Simulation summary

According to LDA, W4Pt5Cu(110) (P4/mmm) (slab thickness = 7.7 Å) has a density of states within about 0.2 eV of the Fermi level of 0.753 states/eV per atom.
According to PET-OMat-S (machine-learned potential), the point defect Ru_Ir in V6IrAl (Pm-3) (1/4 substitution) has a substitution energy of 1.0 eV.
At the rev-vdW-DF2 level, Bi substituting for Zn in Ti2ZnN (P63/mmc) (1 in 8) shows a density of states within about 0.4 eV of the Fermi level of 0.501 states/eV per atom.
At the PBEsol level, the point defect Ag_W (5-fold site) in α-La2W2O9 (1/4 substitution) shows a net spin moment of the cell of 1 μB and a largest spin moment on one atom of 0.438 μB.
According to LDA, the point defect Br_Te in Ir2AuTe4 (Fd-3m) (1/32 substitution) has a density of states within about 0.4 eV of the Fermi level of 0.383 states/eV per atom.
According to r²SCAN+rVV10, a (11-20)-oriented surface of Zr2C (dizirconium carbide) (R-3m) (slab thickness = 5.0 Å) has a surface energy of 2.7 J/m2.
According to SevenNet-l3i5 (machine-learned potential), Nb2CoNi3 (P63/mmc) has an elastic constant C44 of 54.88 GPa, a Poisson's ratio (Hill average) of 0.368, a longitudinal speed of sound in a polycrystal of 6.019 km/s, a transverse speed of sound in a polycrystal of 2.747 km/s and an elastic Debye temperature of 392.9 K.
According to r2SCAN, Ba2InO3Br(100) (P4/nmm) (slab thickness = 8.5 Å) has an electron affinity of 3.1 eV.
According to r2SCAN, a (101)-oriented slab of Hf2Ni2Ga (~12 Å thick, indexed on the ordered crystal's axes, outermost Ni replaced by Fe) has a density of states within about 0.2 eV of the Fermi level of 0.648 states/eV per atom, a spin polarisation near the Fermi level of 0.46 % and a largest spin moment on one atom of 2.973 μB.
At the r2SCAN level, Ba6Mg2In(100) (Fmmm) (slab thickness = 9.1 Å) shows a work function of 2.5 eV.
According to rMS-RPBEl, ScTiIrNi(110) (F-43m) (slab thickness = 8.8 Å) (remark: doubtful: it includes the strain energy of another functional's geometry) has a surface energy of 1.5 J/m2.
According to r²SCAN+SOC, CaZn2GaAl(100) (I-4m2) (slab thickness = 6.1 Å) has a density of states within about 0.2 eV of the Fermi level of 0.529 states/eV per atom.
According to PET-OMat-S (machine-learned potential), Hg2Mo2NiIr3 (I4mm) has a formation energy of 0.0 eV/atom.
At the r²SCAN+SOC level, NbW2 (Cmmm) shows a density of states within about 0.2 eV of the Fermi level of 0.420 states/eV per atom.
According to PBEsol, a neutral Sb-on-Y antisite in Y2Sc2CSb2 (I4/mmm) (35-atom cell, from the pure elements) has a formation energy of 3.2 eV.
According to r²SCAN+SOC, Ag2Al(100) (P4/nmm) (slab thickness = 7.1 Å) has a work function of 3.9 eV.
According to OFR2, Pt2Cu3 (P42/m) has a density of states within about 0.4 eV of the Fermi level of 0.644 states/eV per atom.
At the SevenNet-0 (machine-learned potential) level, the point defect V_Al (q = 0) (site 2 of 6) in Al6N4PSb (Cm) (24 atoms per supercell, pure elements as reference) shows a formation energy of 1.5 eV.
At the SevenNet-l3i5+D3(BJ) (machine-learned potential) level, ordered Sc2Te0.5Se2.5 (C2) shows a transverse speed of sound in a polycrystal of 2.170 km/s and an elastic Debye temperature of 250.0 K.
At the PBEsol level, AlB2-type magnesium diboride (P6/mmm) shows a volume of 9 Å³/atom. In the lab, MgB2 (P6/mmm) shows a volume of 9.68 Å³/atom (diffraction).
According to r2SCAN, Co2Pt4Ni3(100) (C2/m) (slab thickness = 12.2 Å) has a net magnetic moment of 0.9 μB/atom.
According to r2SCAN, the (100) surface of BeCN2 (I-4m2) (11.8 Å film) has a calculated band gap of 4.3 eV.
At the PET-OMat-S (machine-learned potential) level, YMnC2 (P63/mmc) shows a formation energy of -0.2 eV/atom.
At the r2SCAN level, KAgO2 (Cmcm) shows a density of 3.985 g/cm³, a mean distance to the nearest neighbour of 2.166 Å, a lattice constant a of 4.146 Å, a lattice constant b of 12.15 Å, a lattice constant c of 5.920 Å and a mean distance from K to its 6 nearest neighbours of 2.750 Å.